Simulation summary

Q: What does HSE06 give for PtAu4(101) surface [I4/m, no. 87] (3.4 Å thick film)?
A: The calculated energy gap is 0.00 eV.

Q: What does HSE06 give for MgZn2P2 [P-3m1, no. 164]?
A: The calculated energy gap is 1.19 eV.

Task: estimate the r²SCAN+SOC result for MgPb4S4Se [C2/m, no. 12].
Answer: calculated energy gap 0.50 eV

Task: estimate the HSE06+D3(BJ) result for a sheet of V2Pt3S3Se7 [Cm] (2 layers).
Answer: calculated energy gap 0.89 eV

Task: estimate the HSE06 result for a (101) film of Sc3Ru2Pt (film thickness ~12 Å, {310}-oriented with respect to the parent cubic axes).
Answer: calculated energy gap 0.00 eV

Task: estimate the PBEsol result for Ti8C3N2(110) surface [C2/m, no. 12] (15.4 Å thick film).
Answer: calculated energy gap 0.00 eV

In experiments on bulk UNi2In (MnCu2Al type, Fm-3m), the band gap is 0 eV (a metal, no gap).
Q: What does r²SCAN give for L21 UNi2In(110) surface (4.5 Å thick film)?
A: The calculated energy gap is 0.00 eV.

Experimentally, MgF2 (P42/mnm) has a band gap of 12.4 eV (reflectance).
Q: What does PBE0 give for rutile magnesium fluoride?
A: The calculated energy gap is 10.16 eV.

Q: What does HSE06 give for Al2Si2O7(010) surface [C2/m, no. 12] (8.1 Å thick film)?
A: The calculated energy gap is 6.35 eV.

Q: What does r²SCAN give for a (110) film of RhPt2Ni2Al5 (roughly 8 angstroms thick, using the ordered phase's crystallographic axes, outermost platinum atoms replaced by cobalt)?
A: The calculated energy gap is 0.00 eV.

Task: estimate the LDA result for TaWMo(110) surface [I4mm, no. 107] (13.5 Å thick film).
Answer: calculated energy gap 0.00 eV

Q: What does HISS+SOC give for LaRhSn3 [I4mm, no. 107]?
A: The calculated energy gap is 0.00 eV.

Q: What does HISS give for Pb2STe(11-20) surface [R3m, no. 160] (10.6 Å thick film)?
A: The calculated energy gap is 1.88 eV.

Task: estimate the vdW-DF2 result for La4AlSbSe2 [P2/m, no. 10].
Answer: calculated energy gap 0.00 eV

Q: What does LDA give for CsRb2Ag3P2 [R-3m, no. 166]?
A: The calculated energy gap is 1.06 eV.

Q: What does HSE06 give for SrYCuSe3(001) surface [P2_1/m, no. 11] (8.7 Å thick film)?
A: The calculated energy gap is 2.28 eV.